Computed values

Cu2ZnSnSe4 (I-42m) by r2SCAN (remark: without LO-TO splitting) → maximum zone-center phonon frequency (no LO-TO splitting) 228 cm⁻¹; vs experimental value: Cu2ZnSnSe4 (I-4): highest zone-centre phonon 236 cm⁻¹ (powder, Raman)
Co3GaSc2 (R-3m, rhombohedral), [1-100] axis strained by +1%, remaining dimensions unchanged by HSE06 (remark: without LO-TO splitting) → maximum zone-center phonon frequency (no LO-TO splitting) 359 cm⁻¹
LaSc4 (I4/mmm, tetragonal), under uniaxial strain of -1.2% in the [001] direction by SevenNet-l3i5 (machine-learned potential) (remark: without LO-TO splitting) → maximum zone-center phonon frequency (no LO-TO splitting) 180 cm⁻¹
Pb4SSeTe2 (P3m1, trigonal), lattice fixed to that of Hg4SSeTe2 by SevenNet-l3i5 (machine-learned potential) (remark: without LO-TO splitting) → maximum zone-center phonon frequency (no LO-TO splitting) 227 cm⁻¹
Al3AsInP3 (Pmm2, orthorhombic), under biaxial strain of +1.5% in the (001) plane by r2SCAN+D3(BJ) (remark: without LO-TO splitting) → maximum zone-center phonon frequency (no LO-TO splitting) 442 cm⁻¹
Bi3GaHf2 (P-4m2, tetragonal) by HSE06 (remark: without LO-TO splitting) → maximum zone-center phonon frequency (no LO-TO splitting) 172 cm⁻¹
ordered Mg0.8Zn0.2O (Immm, orthorhombic), P = 6 GPa by PBEsol (remark: without LO-TO splitting) → maximum zone-center phonon frequency (no LO-TO splitting) 632 cm⁻¹
Bi2EuIO4 (P4/mmm, tetragonal) by MACE-MPA-0 (machine-learned potential) (remark: without LO-TO splitting) → maximum zone-center phonon frequency (no LO-TO splitting) 469 cm⁻¹